## tin carbide (space group Imm2)
rev-vdW-DF2 results
unit-cell edge length a: 2.866 Å
unit-cell parameter b: 3.496 Å
unit cell dimension c: 21.39 Å
calculated density: 6.077 g/cm3
mean nearest-neighbor separation: 2.024 Å
shortest Sn nearest-neighbor distance: 2.161 Å

## FeCoPd (space group P3m1)
GGA-PBE results
unit-cell edge length a: 2.698 Å
unit cell dimension c: 6.202 Å
calculated density: 9.394 g/cm3
mean nearest-neighbor separation: 2.498 Å

## AgCuIn4 (space group I422), -2% biaxial strain in the (110) plane
GGA-PBEsol results
unit-cell edge length a: 6.784 Å
unit cell dimension c: 5.238 Å
calculated density: 8.697 g/cm3
mean nearest-neighbor separation: 2.789 Å
minimum first-shell coordination distance d_min of Cu: 2.619 Å
longest Cu bond length in the first coordination shell: 2.906 Å

## Fe2Rh3In (space group P-3m1)
GGA-PBEsol results
unit-cell edge length a: 4.287 Å
unit cell dimension c: 5.322 Å
calculated density: 10.49 g/cm3
mean nearest-neighbor separation: 2.575 Å
minimum first-shell coordination distance d_min of Rh: 2.540 Å
longest Rh bond length in the first coordination shell: 3.186 Å

## SrCaRu2O6 (space group I-42m)
GGA-PBEsol results
unit-cell edge length a: 5.420 Å
unit cell dimension c: 7.877 Å
calculated density: 6.113 g/cm3
mean nearest-neighbor separation: 2.067 Å
minimum first-shell coordination distance d_min of O: 1.969 Å
longest O bond length in the first coordination shell: 1.973 Å

## GeBi2Sb2Te7 (space group P-3m1), +1% biaxial strain parallel to (0001)
rev-vdW-DF2 results
unit-cell edge length a: 4.391 Å
unit cell dimension c: 23.50 Å
calculated density: 6.888 g/cm3
mean nearest-neighbor separation: 3.070 Å
minimum first-shell coordination distance d_min of Sb: 3.042 Å
longest Sb bond length in the first coordination shell: 3.210 Å

## Sb2Sr2CaFe2O8 (space group I4/mmm)
PBE+D3(BJ) results
unit-cell edge length a: 3.670 Å
unit cell dimension c: 30.76 Å
calculated density: 5.600 g/cm3
mean nearest-neighbor separation: 2.107 Å

## Hf2ZrCN2 (space group C2), -1.2% biaxial strain in the (001) plane
GGA-PBE results
unit-cell edge length a: 5.553 Å
unit-cell parameter b: 9.640 Å
unit cell dimension c: 5.656 Å
calculated density: 11.32 g/cm3
mean nearest-neighbor separation: 2.264 Å
minimum first-shell coordination distance d_min of Hf: 2.254 Å

## Hf2CN (space group R-3m), uniaxially strained by +1% along [100]
GGA-PBE results
unit-cell edge length a: 3.271 Å
unit cell dimension c: 15.89 Å
calculated density: 13.04 g/cm3
mean nearest-neighbor separation: 2.292 Å
minimum first-shell coordination distance d_min of Hf: 2.287 Å
longest Hf bond length in the first coordination shell: 2.326 Å

## EuSmB4C8 (space group P4/mmm)
PBE+U results
unit-cell edge length a: 4.426 Å
unit cell dimension c: 7.267 Å

## Sn2SSe (space group R-3m), pressurized to 0.5 GPa
GGA-PBEsol results
unit-cell edge length a: 4.125 Å
unit cell dimension c: 20.14 Å
calculated density: 5.847 g/cm3
mean nearest-neighbor separation: 2.894 Å
average nearest-neighbor distance at the 6-coordinate Sn site: 2.914 Å

## Sb2Se2Te (space group R3m), -1% biaxial strain parallel to (0001)
PBE+D3(BJ) results
unit-cell edge length a: 4.066 Å
unit cell dimension c: 28.91 Å
calculated density: 6.367 g/cm3
mean nearest-neighbor separation: 2.900 Å
minimum first-shell coordination distance d_min of Te: 2.957 Å
longest Te bond length in the first coordination shell: 2.957 Å
experiment: unstrained Sb2Se2Te (R3m): a = 4.112, c = 29.495 Å (diffraction)

## TaNb2CN2 (space group P-6m2)
GGA-PBEsol results
unit-cell edge length a: 2.962 Å
unit cell dimension c: 8.559 Å
calculated density: 10.39 g/cm3
mean nearest-neighbor separation: 2.211 Å

## Ti2Mn3O8 (space group Cmce)
PBE+U results
unit-cell edge length a: 6.327 Å
unit-cell parameter b: 11.78 Å
unit cell dimension c: 8.391 Å

## Zr4WC5 (space group R-3m), uniaxially strained by +3% along [0001]
GGA-PBEsol results
unit-cell edge length a: 3.226 Å
unit cell dimension c: 41.04 Å
calculated density: 8.199 g/cm3
mean nearest-neighbor separation: 2.292 Å
minimum first-shell coordination distance d_min of W: 2.222 Å
longest W bond length in the first coordination shell: 2.222 Å

## AgCu2Sn (space group Pmm2)
GGA-PBEsol results
unit-cell edge length a: 4.416 Å
unit-cell parameter b: 5.593 Å
unit cell dimension c: 4.989 Å
calculated density: 9.532 g/cm3
mean nearest-neighbor separation: 2.718 Å

## TaSn2S4Se2 (space group P-3m1)
PBE+D3(BJ) results
unit-cell edge length a: 3.608 Å
unit cell dimension c: 17.68 Å
calculated density: 5.872 g/cm3
mean nearest-neighbor separation: 2.574 Å

## MgZn2O3 (space group P63mc), +2.4% uniaxial strain along [1-100]
GGA-PBEsol results
unit-cell edge length a: 3.307 Å
unit cell dimension c: 15.38 Å
calculated density: 4.711 g/cm3
mean nearest-neighbor separation: 1.978 Å
minimum first-shell coordination distance d_min of Zn: 1.981 Å
longest Zn bond length in the first coordination shell: 1.991 Å

## VTiSi2 (space group Cmmm), uniaxially strained by -1.5% along [001]
r2SCAN meta-GGA results
unit-cell edge length a: 3.486 Å
unit-cell parameter b: 4.242 Å
unit cell dimension c: 7.321 Å
calculated density: 4.754 g/cm3
mean nearest-neighbor separation: 2.502 Å
minimum first-shell coordination distance d_min of Si: 2.476 Å

## WCu5 (space group P6322)
r2SCAN meta-GGA results
unit-cell edge length a: 4.467 Å
unit cell dimension c: 8.578 Å
calculated density: 11.23 g/cm3
mean nearest-neighbor separation: 2.565 Å

## CaZn2P2 (space group P-3m1), +2% biaxial strain parallel to (0001)
GGA-PBEsol results
unit-cell edge length a: 4.066 Å
unit cell dimension c: 6.657 Å
calculated density: 4.055 g/cm3
mean nearest-neighbor separation: 2.541 Å
minimum first-shell coordination distance d_min of Ca: 2.922 Å
longest Ca bond length in the first coordination shell: 2.922 Å
experiment: unstrained CaZn2P2 (P-3m1): a = 4.038, c = 6.836 Å (diffraction)

## layered lithium niobite, -0.5% biaxial strain parallel to (11-20)
GGA-PBEsol results
unit-cell edge length a: 2.882 Å
unit cell dimension c: 10.34 Å
calculated density: 5.869 g/cm3
mean nearest-neighbor separation: 2.095 Å
minimum first-shell coordination distance d_min of Nb: 2.119 Å
longest Nb bond length in the first coordination shell: 2.125 Å
experiment: unstrained LiNbO2 (hexagonal, P63/mmc): a = 2.906, c = 10.447 Å (X-ray powder diffraction)

## Pb2ZrTiO6 (space group I4mm), -1.6% biaxial strain in the (001) plane
r2SCAN meta-GGA results
unit-cell edge length a: 5.602 Å
calculated density: 7.947 g/cm3
mean nearest-neighbor separation: 2.036 Å

## RuPd2NiSi4 (space group Pm), uniaxially strained by -1.2% along [100]
GGA-PBEsol results
unit-cell edge length a: 5.531 Å
unit-cell parameter b: 3.151 Å
unit cell dimension c: 6.184 Å
calculated density: 7.472 g/cm3
mean nearest-neighbor separation: 2.368 Å
minimum first-shell coordination distance d_min of Ni: 2.324 Å

## TiSn2S6, sheet
GGA-PBE results
unit-cell edge length a: 3.603 Å
unit-cell parameter b: 18.97 Å
mean nearest-neighbor separation: 2.516 Å
distance between the outermost atomic planes: 2.970 Å

## wurtzite indium arsenide, -3% biaxial strain parallel to (0001)
GGA-PBEsol results
unit-cell edge length a: 4.170 Å
unit cell dimension c: 7.189 Å
calculated density: 5.822 g/cm3
mean nearest-neighbor separation: 2.593 Å
minimum first-shell coordination distance d_min of In: 2.593 Å
longest In bond length in the first coordination shell: 2.630 Å
experiment: unstrained InAs (wurtzite, P63mc): a = 4.274 Å; unstrained InAs (zincblende, F-43m): density = 5.667 g/cm³

## TaW (space group Cmmm), uniaxially strained by +2% along [010]
GGA-PBE results
unit-cell edge length a: 3.220 Å
unit-cell parameter b: 4.715 Å
unit cell dimension c: 4.524 Å
calculated density: 17.64 g/cm3
mean nearest-neighbor separation: 2.776 Å
minimum first-shell coordination distance d_min of W: 2.776 Å

## ruthenium tetroxide (space group P-43n), -2.4% biaxial strain parallel to (111)
r2SCAN+D3(BJ) results
unit-cell edge length a: 8.251 Å
calculated density: 3.908 g/cm3
mean nearest-neighbor separation: 1.688 Å
minimum first-shell coordination distance d_min of Ru: 1.688 Å
longest Ru bond length in the first coordination shell: 1.688 Å
(111) out-of-plane strain: 1.511 %
experiment: unstrained RuO4 (monoclinic, C2/c): density = 3.29 g/cm³ (298 K)

## TaSnSe4 (space group P-3m1)
PBE+D3(BJ) results
unit-cell edge length a: 3.648 Å
unit cell dimension c: 12.15 Å
calculated density: 7.302 g/cm3
mean nearest-neighbor separation: 2.656 Å

## Li2In3Sn2Pb (space group Pmmm), +1.5% biaxial strain parallel to (001)
GGA-PBE results
unit-cell edge length a: 4.601 Å
unit-cell parameter b: 4.787 Å
unit cell dimension c: 9.153 Å
calculated density: 6.613 g/cm3
mean nearest-neighbor separation: 3.223 Å
minimum first-shell coordination distance d_min of Pb: 3.308 Å

## InGaAl4As6 (space group C222)
r2SCAN meta-GGA results
unit-cell edge length a: 5.750 Å
unit-cell parameter b: 17.19 Å
unit cell dimension c: 5.751 Å
calculated density: 4.335 g/cm3
mean nearest-neighbor separation: 2.473 Å
minimum first-shell coordination distance d_min of In: 2.609 Å

## Pb3ZrTi2O9 (space group P4mm)
GGA-PBE results
unit-cell edge length a: 3.916 Å
unit cell dimension c: 14.13 Å
calculated density: 7.298 g/cm3
mean nearest-neighbor separation: 2.034 Å
minimum first-shell coordination distance d_min of Pb: 2.491 Å
longest Pb bond length in the first coordination shell: 2.515 Å